Compound & Space group & Case & Theory & Result & measured \\
\hline
Mo$_2$O$_6$Sc & #136 & - & DFT-r2SCAN & energy of formation -2.55 eV per atom & - \\
Ca$_2$SrZn$_2$ & #65 & - & DFT-PBEsol & resistivity at 300 K of a square wire 8 nm wide 23.5 μΩ cm & - \\
Zn2SiO4 & R-3 & gap: own, wavelength: 589, thickness: 500 & r²SCAN with independent particles and r²SCAN's gap, at long wavelengths & long-wave refractive index by independent particles 1.73; long-wave birefringence by independent particles 0.022 & refractive index 1.691 (willemite, at 589 nm), size of the birefringence 0.03 (willemite, at 589 nm) \\
Ca3Ta2O8 & I41/a & - & DFT-r2SCAN & free path beyond which half of the heat is carried at 300 K by the Boltzmann equation in r2SCAN 18.6 nm; share of the heat-carrying phonons' scattering that is by four-phonon collisions at 300 K by the Boltzmann equation in r2SCAN 5.5 % & - \\
Cu$_6$Sn$_5$(112) & #15 & - & DFT-r2SCAN & surface energy 0.83 J/m² & - \\
CoNbSn & #216 & - & Boltzmann equation in r²SCAN & share of the lattice thermal conductivity that is tunnelling between modes at 300 K by the Boltzmann equation in r2SCAN 0.53 %; ratio of the best direction's lattice thermal conductivity to the worst's at 300 K by the Boltzmann equation in r2SCAN 1.00; lattice thermal conductivity in its worst direction at 300 K by the Boltzmann equation in r2SCAN 22.63 W/(m K); mean width of the phonons, as a share of their frequency, at 300 K by the Boltzmann equation in r2SCAN 0.57 %; mean lattice thermal conductivity at 300 K by the Boltzmann equation in r2SCAN 22.63 W/(m K) & thermal conductivity 10.8 W/(m K) (polycrystal, 95% dense, 295 K, less the electrons' part, laser flash) \\
SrAg2Bi2 & P4/nmm & (111) surface & DFT-r2SCAN & surface energy 0.50 J/m² & - \\
Ca$_3$Ga$_2$P$_4$ & #15 & - & DFT-HSE06 & energy of formation -0.98 eV per atom & - \\
AlCdSbSe & #24 & temperature: 600, bands: hse06, carriers: holes, doping: 19 & strained cells' levels (r²SCAN, without spin-orbit coupling) & holes' deformation potential 2.3 eV & - \\
Bi$_3$Sc$_4$Se & #166 & - & r²SCAN, from the optical spectrum & plasma energy of the free electrons 2.66 eV & - \\
Cu2CdSnS4 & Pmn21 & - & r²SCAN+rVV10 & net moment 0.00 μB per atom & - \\
fcc Ca(331) & - & - & DFT-r2SCAN & work function 2.86 eV & Ca (Fm-3m): work function 2.76 eV (mean of literature values) \\